Simulation summary

Q: What does HISS give for interstitial hydrogen in amorphous indium zinc oxide (In:Zn = 1:3) (Fermi energy at E_C, chemical potential set by ½H2) (remark: a learned potential made the glass; not checked against measurements)?
A: The σ(E_f) at the most stable site across samples, q = +1 is 0.25 eV and the inter-sample SD of ΔE_f at the energetically preferred site in the -1 charge state (only the hydride included in the -1 state) is 0.09 eV.

As measured, PtZn (P4/mmm) has a = 2.864, c = 3.51 Å (diffraction).
Task: estimate the RPBE result for L10 PtZn.
Answer: unit-cell parameter a 2.8988 Å and unit-cell parameter c 3.560 Å

Q: What does rev-vdW-DF2//r²SCAN+rVV10 give for methoxo(methyl)bis(methylcyclopentadienyl)hafnium adsorbed on a full inhibitor layer of pyridine (bound by pyridine → C5H4N* + ½ H2; 4.7 per nm²), less one molecule per cell, on Cu(111) (clean surface) (surface cell area 1.48 nm²) (remark: not checked against measurements)?
A: The energy of molecular adsorption, with negative values meaning bound is -0.83 eV.

Q: What does LAK on r²SCAN geometries give for an O atom (bonded to 1 In, 2 Ga and 1 Zn; to 1 In and 2 Zn without the defect; 3.46 Å from the defect) at interstitial H (charge -1; as a hydroxyl; nearest metals In at 2.5 Å, Zn at 2.5 Å, In at 2.9 Å, Zn at 3.0 Å and In at 3.2 Å) in amorphous In-Ga-Zn oxide (In:Ga:Zn = 2:2:1) (remark: such values missed their lab check; a learned potential made the glass; metals trap two of the electrons, and in HSE06 such forms are almost never as stable as charge +1; includes a lasting rearrangement of the glass)?
A: The NQCC C_Q for ¹⁷O is 2.94 MHz.

Task: estimate the RPBE//r²SCAN+rVV10 result for the reaction Al(CH3)2* → AlCH3* + CH3* (decomposition of an adsorbed fragment; the group's CH3 moves to a surface Si atom that is three or more bonds from its site, and its Al atom bonds to a surface Si atom that is two bonds from its site) at the two atoms of one dimer (Si-Al(CH3)2 and Si-CH3) on clean Si(001)-(2×1) apart from the reaction site (2.36 nm² supercell) (remark: r2SCAN+rVV10 missed its lab check on barriers; a state with two lone dangling bonds may have a lower, spin-polarized form; the surface rearranged as it relaxed).
Answer: activation barrier from the start of the path 0.48 eV, reverse barrier height E_b,rev 1.20 eV and energetic span δE, max(E_j − E_i) with state j after state i 0.48 eV

Q: What does ωB97M(2) with measured sublimation enthalpies and rev-vdW-DF2's formation energy of the solid give for the reaction RuCp2(g) + Al(CH3)3(g) + 1.265 H2(g) → RuAl(s) + 37/17 CpH(g) + 36/17 CH4(g) (remark: the same calculation in ωB97M-V missed its lab check)?
A: The enthalpy of reaction at 298 K is -1.14 eV.

Q: What does r²SCAN+rVV10//rev-vdW-DF2 give for MoCl4(ads) on Si-precovered Mo(110) with an Si areal density of 10.7 × 10^14 cm⁻² (supercell area of 1.12 nm²) (remark: the same calculation in rev-vdW-DF2 missed its lab check on clean surfaces)?
A: The adsorbate binding energy (negative = attractive) is -2.47 eV.

Task: estimate the r²SCAN+rVV10 result for the band of the rock of CH2 bonded to C and N (mixed with the rock of CH3 bonded to C; the lower in wavenumber of 2 such; one mode per cell) at the reacting site after the step N-H* + Hf(NEtMe)4 → N-Hf(NEtMe)3* + HNEtMe on (101) surface of α-cristobalite SiO2 with 4.9 NH2 groups per nm² (1.6 nm² surface cell) (remark: such values missed their lab check in r2SCAN+rVV10; one of several forms of this termination; the product may have lower forms).
Answer: ν̃_harm 808 cm-1 and harmonic wavenumber with deuterium substituted for hydrogen 592 cm-1

Task: estimate the hybrid DFT (HSE06) result for the Be–vacancy pair moving on the In sublattice in bixbyite In2O3 (Ia-3, No. 206) (path: the lowest for long-range travel, charge -4) (remark: the pair may not be bound; a rival form or path lies close; not checked against measurements).
Answer: lowest principal value of the elastic dipole difference, saddle point minus orientation-averaged ground state (positive = expansive) -3.6 eV, intermediate principal value of the saddle-point elastic dipole tensor relative to the orientation-averaged ground state (positive = expansive) -0.4 eV and maximum eigenvalue of the elastic dipole difference P_saddle − ⟨P_gs⟩, with ⟨ ⟩ the average over orientations (positive = expansive) 9.5 eV

Q: What does DFT (r2SCAN) give for an O atom (bonded to 1 Ga and 2 Zn; 3.15 Å from the defect) at interstitial H (charge -1; as a hydroxyl; nearest metals Ga at 2.4 Å, Zn at 2.5 Å, Zn at 2.5 Å, In at 2.6 Å and Ga at 2.8 Å) in non-crystalline In–Ga–Zn oxide with [In]:[Ga]:[Zn] = 1:2:1 (remark: such values missed their lab check; a learned potential made the glass; metals trap two of the electrons, and in HSE06 such forms are almost never as stable as charge +1)?
A: The NQCC C_Q for ¹⁷O is 5.12 MHz and the quadrupolar asymmetry is 0.14.

Q: What does optB88-vdW//rev-vdW-DF2 give for SiHF3(ads) → SiHF2(ads) + F(ads) on Si-terminated TaSi2(10-12) (remark: the same calculation in rev-vdW-DF2 missed its lab check; a lower path, on which other bonds change too, may exist)?
A: The intrinsic activation energy of the surface step, from the adsorbed reactant is 0.86 eV and the transition-state energy referenced to the vapour-phase reactant is 0.55 eV.

Task: estimate the r²SCAN-D4/SMD//B3LYP-D4 with no outer waters and a literature proton hydration energy result for the aqueous deprotonation reaction [Zn(H2PO4)(H2O)5]⁺ → [Zn(HPO4)(H2O)5] + H⁺ (ligand, in any protonation state: phosphate) (remark: the same calculation in ωB97M-V/SMD missed its lab check; the method's mean absolute error on like measurements is 4.0 log units).
Answer: −log₁₀ K_a (T = 25 °C) 4.2